ZrTaWMo in Pm, no. 6 was studied in DFT-LDA, where its energy of formation equals 0.03 eV/atom.
Na$_2$TeBr$_4$I$_2$ in I4/m, no. 87 was studied in HSE, where its energy of formation equals -0.90 eV/atom.
BaSrIn$_4$O$_8$ in Pm, no. 6 was studied in MACE-MPA-0 (machine-learned potential), where its energy of formation equals -2.06 eV/atom.
SnCu in R$\bar{3}$m, no. 166 was studied in DFT-LDA, where its density of states within about 0.2 eV of the Fermi level equals 0.351 states/eV per atom and its energy relative to the P63/mmc structure equals 198.8 meV/atom.
In experiments on unstrained CuAlSe2 (I-42d), the band gap is 2.67 eV (295 K). Within TASK, CuAu-ordered copper aluminum diselenide in P$\bar{4}$m2, no. 115 (-0.8% uniaxial strain along [110]) is found to have a computed smallest direct gap of 2.547 eV.
InAlBAs3 in Pmn2_1, orthorhombic was studied in GGA-PBEsol (remark: doubtful: the gap is so narrow that the bands may be inverted), where its hole mass (harmonic mean over directions) equals 0.130 m_e.
LiMgTlO$_3$ in Imm2, no. 44 was studied in LDA (VWN), where its computed smallest direct gap equals 1.387 eV.
Ba$_3$Sr$_3$As$_2$PBr$_3$ in Cm, no. 8 was studied in r²SCAN (remark: without LO-TO splitting), where its top optical phonon equals 219 cm-1.
InGa$_2$BAs$_4$ in R3m, no. 160 (-1.6% biaxial strain in the (0001) plane) was studied in HISS, where its energy relative to the unstrained cell equals 6.114 meV/atom and its mean in-plane stress, positive in tension equals -2.935 GPa.
Within r²SCAN, CdHg3S4 in R3m (at 0.5 GPa) is found to have a lowest optical phonon at the zone centre (negative if imaginary) of 19.27 cm⁻¹.
Within r²SCAN, ZrScRh$_{10}$ in C2/m, no. 12 (-0.75% uniaxial strain along [100]) (remark: without LO-TO splitting) is found to have a top optical phonon of 250 cm-1.
Cs2Pd3Se4 in Fmmm was studied in rMS-RPBEl (remark: doubtful: it relaxed to a cell whose proportions differ from the given one's by over 8%), where its energy of formation equals -0.75 eV/atom.